{"formula": "CuS4Zr2", "sg": "Fd-3m, #227", "xc": "DFT (r2SCAN)", "enthalpy of formation [eV per atom]": -1.5}
{"formula": "cuprous ferrite", "sg": "Pna2_1, #33", "xc": "r2SCAN+U", "enthalpy of formation [eV per atom]": -1.2, "expt.": "CuFeO2 (R-3m): formation enthalpy -127.3 kcal/mol (single crystal, 298 K)"}
{"formula": "NbO5Sc2", "sg": "C2/m, #12", "xc": "DFT (r2SCAN)", "enthalpy of formation [eV per atom]": -3.4}
{"formula": "Ba3Sc2Cr2P2O5", "sg": "I4/mmm", "xc": "DFT (r2SCAN)", "enthalpy of formation [eV per atom]": -2.5}
{"formula": "CuHK2Mn2S4", "sg": "Aem2, #39", "xc": "DFT (r2SCAN)", "enthalpy of formation [eV per atom]": -1.0}
{"formula": "AuO2PSr3", "sg": "Pmm2, #25", "xc": "DFT (r2SCAN)", "enthalpy of formation [eV per atom]": -1.9}
{"formula": "Mn2Ni3Si3", "sg": "Pnma, #62", "xc": "DFT (r2SCAN)", "enthalpy of formation [eV per atom]": -0.4}
{"formula": "F6SbSc", "sg": "P2_1, #4", "xc": "r2SCAN+rVV10", "enthalpy of formation [eV per atom]": -3.4}
{"formula": "Ca3ScAlSb4", "sg": "R3c", "xc": "DFT (r2SCAN)", "enthalpy of formation [eV per atom]": -1.0}
{"formula": "Ga2HfIn", "sg": "I4/mmm, #139", "xc": "DFT (r2SCAN)", "enthalpy of formation [eV per atom]": -0.2}
{"formula": "2H-molybdenum diselenide", "xc": "r2SCAN+rVV10", "enthalpy of formation [eV per atom]": -0.8, "expt.": "formation enthalpy -234.2 kJ/mol, or -0.8091 eV/atom (powder, 298.15 K, fluorine-combustion calorimetry)"}
{"formula": "O6OsTi2", "sg": "P2_1/c, #14", "xc": "r2SCAN+U", "enthalpy of formation [eV per atom]": -2.6}
{"formula": "Ru7Si8", "sg": "Pm-3m, #221", "xc": "DFT (r2SCAN)", "enthalpy of formation [eV per atom]": -0.5}
{"formula": "Fe3O8Sr2Y", "sg": "P4/mmm, #123", "xc": "DFT (r2SCAN)", "enthalpy of formation [eV per atom]": -2.6}
{"formula": "C3PY5", "sg": "Cmcm, #63", "xc": "DFT (r2SCAN)", "enthalpy of formation [eV per atom]": -0.7}
{"formula": "Ca3YAlTi3O12", "sg": "P1", "xc": "B3LYP", "enthalpy of formation [eV per atom]": -3.5}
{"formula": "ZrTiVO6", "sg": "P21/c", "xc": "r2SCAN+U", "enthalpy of formation [eV per atom]": -3.2}
{"formula": "B2InZr2", "sg": "P-6m2, #187", "xc": "DFT (r2SCAN)", "enthalpy of formation [eV per atom]": -0.8}
{"formula": "C2Mo2Ta", "sg": "P6_3cm, #185", "xc": "DFT (r2SCAN)", "enthalpy of formation [eV per atom]": -0.3}
{"formula": "CaCoTe4Zn2", "sg": "Pmn2_1, #31", "xc": "DFT (r2SCAN)", "enthalpy of formation [eV per atom]": -0.7}
{"formula": "MoO5Pt", "sg": "P-1, #2", "xc": "r2SCAN+rVV10", "enthalpy of formation [eV per atom]": -1.5}
{"formula": "CaRuSb2Te6", "sg": "P-1, #2", "xc": "DFT (r2SCAN)", "enthalpy of formation [eV per atom]": -0.3}
{"formula": "IrNRe3", "sg": "P-6m2, #187", "xc": "DFT (r2SCAN)", "enthalpy of formation [eV per atom]": -0.1}
{"formula": "CoN4TaZn3", "sg": "P-1, #2", "xc": "DFT (r2SCAN)", "enthalpy of formation [eV per atom]": -0.3}